First-principles data

Calculations on ordered CdSe₀.₂Te₀.₈ (R3m, #160) with Stillinger-Weber (force field) yield a volume per atom of 33 Å3/atom.
Calculations on MoN₂Zr (C2/m, #12) ((001) plane strained biaxially by -1.6%) with PET-MAD-S 1.6 (machine-learned potential) yield a volume per atom of 11 Å3/atom.
With MACE-MPA-0 (machine-learned potential), we obtain for double perovskite Ba₂O₆ScTa (Fm-3m, #225) a volume per atom of 14 Å3/atom.
Calculations on O₅Rb₄SbV (Cm, #8) with PBE+U yield a volume per atom of 26 Å3/atom.
Calculations on NaO (sodium peroxide) (P4/mmm, #123) with PBE yield a volume per atom of 11 Å3/atom. In the lab, NaO (P-62m) shows a volume of 12.40 Å³/atom (diffraction).
Calculations on BiNbO₆Pb₂ (P4/mmm, #123) (external pressure of 2 GPa) with PBEsol yield a volume per atom of 15 Å3/atom.
With PBEsol, we obtain for CNNb₂ (Pmmm, #47) (atomic ordering with Pmmm symmetry) a volume per atom of 11 Å3/atom.
With PET-OMat-S (machine-learned potential), we obtain for Zn5S4Se (R3m) (+1% uniaxial strain along [0001]) a volume per atom of 21 Å3/atom.